{"compound": "LuBiO3", "space_group": "R3c", "method": "r2SCAN", "highest polar longitudinal frequency [cm-1]": 572}
{"compound": "CaMo2O7", "space_group": "P21", "system": "holes", "method": "HSE06+SOC", "remark": "The holes are so heavy that they may hop rather than move in bands, which the calculation assumes", "highest power factor over relaxation time (300 K) [×10¹⁰ W/(m K² s)]": 1.4, "highest power factor over relaxation time (600 K) [×10¹⁰ W/(m K² s)]": 1.5, "highest power factor over relaxation time (900 K) [×10¹⁰ W/(m K² s)]": 1.7}
{"compound": "alpha-manganese sulfide", "observed": "volume = 17.82 Å³/atom (diffraction)", "method": "r2SCAN", "volume [Å³/atom]": 17.2}
{"compound": "diselenium pentoxide", "space_group": "P21/c", "system": "holes in the valence band", "method": "HSE06+SOC", "highest power factor over relaxation time (300 K) [×10¹⁰ W/(m K² s)]": 8.1, "highest power factor over relaxation time (600 K) [×10¹⁰ W/(m K² s)]": 16, "highest power factor over relaxation time (900 K) [×10¹⁰ W/(m K² s)]": 20}